According to rMS-RPBEl, Va_Be[0] in zinc-blende BePo [No. 216] (32-atom cell, Be-rich) (remark: doubtful: it includes the strain energy of another functional's geometry) has a defect formation energy of 1.3 eV.
At the LAK level, ZrTiSi2O8 [No. 119] shows a median optical transition energy of 8.361 eV.
According to HSE, a neutral Te vacancy (site 3 of 6) in Cd7STe6 [R3m] (42-atom cell, from the pure elements) (remark: doubtful: it includes the strain energy of another functional's geometry) has a defect formation energy of 2.8 eV.
According to MS1, Va_Mo[0] (site 4 of 7) in Ti3Mo13 [No. 38] (32-atom cell) has an electronic density of states near the Fermi level (within about 0.4 eV) of 0.748 states/eV per atom.
According to HSE06+D3(BJ), Va_S[0] (site 5 of 5) in Hf2Sn2S5Se3 [No. 156] (48-atom cell, from the pure elements) (remark: doubtful: it includes the strain energy of another functional's geometry) has a defect formation energy of 5.0 eV.
At the r²SCAN level, Sc2PdPt3Zn3 [No. 8] shows a mean Pt–neighbor distance (12 nearest neighbors) of 2.814 Å and a mean Pd–neighbor distance (12 nearest neighbors) of 2.805 Å.
At the GGA-PBEsol level, a (110)-oriented surface of full-Heusler Co2MnGa (8.0 Å film) shows a surface energy σ of 2.5 J/m².
According to r²SCAN, a (101)-oriented surface of Ti2Ge [No. 140] (15.6 Å film) has a mean NN distance of 2.612 Å, a z_max − z_min of the slab's atomic positions of 14.20 Å and a shortest interatomic distance of 2.534 Å.
At the r²SCAN level, Zr3TiNi4Ge4 [P-43m] shows a cell volume per atom of 16 Å3/atom.
According to GGA-PBEsol, Ni_Si (site 3 of 3) in HP2-SiS2 (1 in 12) has a calculated gap between the highest occupied and lowest unoccupied levels of 0.427 eV.
According to r²SCAN, a (10-10)-oriented surface of MgVN2 [No. 166] (5.0 Å film) has a net magnetic moment μ of 0.2 Bohr magnetons per atom.
According to GGA-PBEsol, YbGa [No. 221] (remark: without LO-TO splitting) has a highest Γ-point phonon frequency of 136 cm^-1.
At the r2SCAN+rVV10 level, a (101)-oriented surface of Ba2Cu3BiO6 [No. 123] (3.7 Å film) shows an electronic density of states near the Fermi level (within about 0.2 eV) of 1.180 states/eV per atom.
At the HSE12 level, the (010) surface of Sr2CdSb2 [Cmc21] (8.8 Å film) (remark: doubtful: it includes the strain energy of another functional's geometry) shows a surface energy σ of 0.6 J/m².
At the r2SCAN+D3(BJ) level, V2Se [No. 129] shows an electronic density of states near the Fermi level (within about 0.4 eV) of 0.740 states/eV per atom.
According to PET-OMAD-S (machine-learned potential), Cs2KRbTe6 [No. 8] has a G_VRH of 8.16 GPa, an aggregate Young's modulus Y (VRH) of 20.96 GPa, a highest phonon frequency at q = 0 for the cell used in the calculation of 155.5 cm^-1, an E_mix (ref. CsRbTe3 and CsKTe3, both Cmc21) of 0.460 meV atom⁻¹, a Voigt-Reuss-Hill Poisson ratio ν_VRH of 0.284 and a speed of sound (longitudinal, polycrystalline) of 2.384 km s⁻¹.
At the GGA-PBEsol level, Re_V in tetragonal zircon BiVO4 [No. 141] (1 in 6) (remark: doubtful: differences from other cells or methods may come from unequal k-meshes, smearings or other settings) shows a highest spin moment of any atom of 0.695 μB.
At the GGA-PBEsol level, a (100) film of La2SnSe5 (about 12 Å thick (on the ordered crystal's own axes)) shows an a-axis length of 4.201 Å, a unit-cell edge length b of 11.69 Å, a mean NN distance of 2.806 Å and a z_max − z_min of the atomic positions of 11.17 Å.
At the HSE12s level, Al_Zn in SrIrZn2 [No. 194] (1 in 16) (remark: doubtful: the cells may differ in a second way, such as a distortion that only some of them made, so their differences needn't come from the stated change) shows an electronic density of states near the Fermi level (within about 0.4 eV) of 0.434 states/eV per atom.
According to PBEsol+SOC, Ir_Al in chalcopyrite AgAlS2 (1 in 8) (remark: doubtful: the moment doesn't fit the electron count, so bands are partly filled on this k-mesh) has a total magnetic moment per cell of 1.841 μB, a highest spin moment of any atom of 0.841 μB and a highest atom-resolved orbital moment mL in absolute value of 0.298 μB.
According to r²SCAN, TaCu2 [No. 191] has an a-axis length of 4.234 Å, a unit cell dimension c of 2.604 Å, a ρ_calc of 12.65 g/cm³, a mean NN distance of 2.498 Å and a shortest interatomic distance of 2.445 Å.
According to GGA-PBEsol, NbP [P21/m] has a calculated energy band gap of 0.0 eV. In the lab, NbP (non-centrosymmetric tetragonal, I41md) shows a band gap of 0 eV (metallic, no gap).
According to GGA-PBEsol, Zn_Ag[0] (14-fold site) in RhAg3Zn4 [No. 123] (32-atom cell, from the pure elements) has a defect formation energy of 0.1 eV.
At the r²SCAN level, Y6MnAs2 [P31m] shows an electronic density of states near the Fermi level (within about 0.4 eV) of 0.511 states/eV per atom, a spin polarization near the Fermi level of 2.03 % and a highest spin moment of any atom of 3.865 μB.
At the GGA-PBEsol level, Cr_Mn in LaMn2GeSi [No. 107] (1 in 10) shows an electronic density of states near the Fermi level (within about 0.4 eV) of 0.743 states/eV per atom, a spin polarization near the Fermi level of -18.01 %, a total magnetic moment per cell of 17.36 μB and a highest spin moment of any atom of 1.916 μB.
According to HSE, Cu4Cd2TiSnSe4Te4 [Amm2] (remark: doubtful: it includes the strain energy of another functional's geometry) has an E_mix (ref. Cu2CdSnSe2Te2 and Cu2CdTiSe2Te2, both Fmm2) of 1.646 meV atom⁻¹.
At the LDA level, Pb_In in YScInN3 [No. 59] (1 in 8) (remark: doubtful: it includes the strain energy of another functional's geometry) shows a substitution energy E_sub of 2.2 eV.
According to r²SCAN, AlIrCo4 [F-43m] has a 589 nm reflectivity of 58.43 %, an index of refraction n for 589 nm light of 3.252, a 589 nm extinction coefficient of 3.635, an index of refraction n for 193 nm light of 1.539 and a 193 nm extinction coefficient of 1.430.
According to SevenNet-l3i5 (machine-learned potential), Ba4SrTa4O15 [No. 164] has an elastic modulus C44 of 44.71 GPa, a highest phonon frequency at q = 0 for the cell used in the calculation of 830.3 cm^-1, a Voigt-Reuss-Hill Poisson ratio ν_VRH of 0.292, a speed of sound (longitudinal, polycrystalline) of 5.024 km s⁻¹, a S-wave velocity of the polycrystalline material of 2.721 km s⁻¹ and a Debye temperature derived from elastic moduli of 369.2 K.
At the LDA level, a nanosheet of TiCl2 [No. 160] (3 layers) shows a hole effective mass mh* harmonically averaged over directions of 0.614 mₑ.
At the GGA-PBEsol level, Sn_As in AlAs [No. 136] (1 in 16) shows a substitution energy E_sub of 2.2 eV.
At the HSE level, Ag_Rh in ScHfRhZn [No. 216] (1 in 8) shows an electronic density of states near the Fermi level (within about 0.4 eV) of 0.439 states/eV per atom.